compound  symmetry  case  theory  remark  result  lab value
Fe5Pt2Ni4Ag  Pmm2  -  vdW-DF2  -  density of states N(E) averaged over approximately E_F ± 0.4 eV 0.775 states/eV per atom; near-E_F spin polarization -54.07 %; largest local spin magnetic moment μ_spin 2.849 Bohr magnetons  -
Li2CdZnF6  R3  -  vdW-DF2  -  mean atomic volume 12 Å3/atom  -
HfVNbN3  Imm2  with the lattice vectors of HfTiNbN3  DFT-PBE  -  density of states N(E) averaged over approximately E_F ± 0.2 eV 0.451 states/eV per atom  -
Se (selenium)  Pm-3m  -  DFT-PBE  -  K_0 71 GPa  Se (hexagonal, P3121): bulk modulus 9.27 GPa (piston displacement)
ZrCr2MoN4  P3m1  -  PET-OMat-S (machine-learned potential)  not the ground state  Hill shear modulus 151.8 GPa; isotropic Young's modulus in the Voigt–Reuss–Hill (VRH) scheme 373.5 GPa; elastic constant C11 342.6 GPa; elastic constant C12 98.13 GPa; elastic constant C13 186.9 GPa; elastic constant C33 573.6 GPa  -
ordered Mg0.5Zn0.5O  P3m1  (0001) in-plane biaxial strain of -1.5%  WC  -  mean atomic volume 12 Å3/atom  -
anatase titanium dioxide  I41/amd  (001) in-plane biaxial strain of -3%  DFT (r2SCAN)  -  total energy per atom referenced to zero strain 18.92 meV atom⁻¹; mean in-plane stress σ_∥ (positive = tensile) -8.676 GPa  -
SnHfS4  -  freestanding sheet  rSCAN  -  calculated E_gap 0.7 eV  -
AlNi  R-3m  -  DFT-PBEsol  -  mean atomic volume 12 Å3/atom  AlNi (Pm-3m): volume 11.96 Å³/atom (diffraction)
Pb2CdI6  P3m1  -  DFT (LDA)  -  directionally averaged hole effective mass (harmonic mean) 0.653 m_e; Hill shear modulus 8.35 GPa; isotropic Young's modulus in the Voigt–Reuss–Hill (VRH) scheme 21.68 GPa; elastic constant C11 34.90 GPa; elastic constant C12 14.86 GPa  -
Al3P2As  P3m1  -  DFT-PBEsol  -  directionally averaged hole effective mass (harmonic mean) 0.299 m_e  -
ordered PbS0.5Se0.5  R-3m  starting from the monoclinic Cm structure  DFT-PBEsol  doubtful: it includes the strain energy of another functional's geometry  ΔE relative to R-3m -0.01 meV atom⁻¹  -
KNaFeF4  I4mm  -  DFT (r2SCAN)  -  largest local spin magnetic moment μ_spin 3.355 Bohr magnetons  -
Ti2InN  P63/mmc  +1.5% axial strain in the [0001] direction  DFT (r2SCAN)  -  density of states N(E) averaged over approximately E_F ± 0.2 eV 0.503 states/eV per atom; total energy per atom referenced to zero strain 1.775 meV atom⁻¹; tension-positive uniaxial stress 2.957 GPa  -
Hf2Ag  Cmmm  -  DFT-PBEsol  doubtful: it includes the strain energy of another functional's geometry  relative energy vs. I4/mmm ordering 217.1 meV atom⁻¹  -
AsSbSTe2  Cm  -  DFT-PBEsol  -  density ρ 5.960 g cm⁻³; average distance from each atom to its closest neighbor 2.717 angstrom; cell length a 19.13 angstrom; unit-cell edge length b 4.035 angstrom; unit-cell edge length c 7.055 angstrom; angle β between the conventional lattice vectors a and c 97.97 degrees  -